DFT results

With hybrid DFT (HSE06), we obtain for Li2O in Fm-3m a volume of 8 Å³/atom. Experimentally, it has a volume of 8.22 Å³/atom (diffraction). Calculations on CdF6Sn in P312, trigonal with DFT (r2SCAN) yield a lowest optical phonon at the zone centre (negative if imaginary) of 80.64 cm⁻¹, a mean electronic relative permittivity of 2.241, a long-wavelength refractive index (mean over directions) of 1.497 and a birefringence (extraordinary less ordinary index) of 0.025. With PET-OMat-S (machine-learned potential), we obtain for Ag4Ga3InSb4 in Pm, monoclinic a volume of 23 Å³/atom. With DFT (r2SCAN), we obtain for Be3HgS2Se2 in Pmm2, orthorhombic ((001)-plane biaxial strain: -0.8%) a volume of 18 Å³/atom. With r²SCAN+rVV10, we obtain for MnNi2 in Fd-3m, cubic (remark: not the ground state) a formation energy of -0.2 eV/atom. Calculations on Cl6Cu2Ra in Immm, orthorhombic with DFT (r2SCAN) (remark: doubtful: it relaxed to a cell whose proportions differ from the given one's by over 8%) yield a lowest optical phonon at the zone centre (negative if imaginary) of 21.43 cm⁻¹. Calculations on S3Se3Sn2Ti in P3m1, trigonal with r²SCAN+D3(BJ) yield a formation energy of -0.8 eV/atom. With DFT (PBEsol), we obtain for Ca3LaSr2 in P4/mmm, tetragonal (remark: doubtful) a resistivity at 300 K of 158 μΩ cm. Calculations on BiGa2LaO6 in Imm2, orthorhombic with optB88-vdW yield a volume of 12 Å³/atom. With PET-OMat-S (machine-learned potential), we obtain for AgInMg2Se4 in I-42m, tetragonal ((100)-plane biaxial strain: +0.75%) a lowest optical phonon at the zone centre (negative if imaginary) of 43.14 cm⁻¹. With DFT (LDA), we obtain for Bi2CuO2Y2Zn in P-4m2, tetragonal a lowest optical phonon at the zone centre (negative if imaginary) of 52.53 cm⁻¹. With MACE-MPA-0 (machine-learned potential), we obtain for AlMn2Sc2 in Immm, orthorhombic a lowest optical phonon at the zone centre (negative if imaginary) of 106.2 cm⁻¹. With DFT (r2SCAN), we obtain for AuInMg in F-43m, cubic a volume of 22 Å³/atom. Calculations on Ag3Sn in Pm-3m, cubic with DFT (PBEsol) yield a bulk modulus of 101 GPa. Calculations on Ge4S5Se3 in Pm, monoclinic (in the unit cell of Pt4S5Se3) with HSE06+D3(BJ) (remark: doubtful: it relaxed to a cell whose proportions differ from the given one's by over 8%) yield a calculated band gap of 0.0 eV. Calculations on HfSiW in Ima2, orthorhombic with vdW-DF-C09 yield a volume of 16 Å³/atom.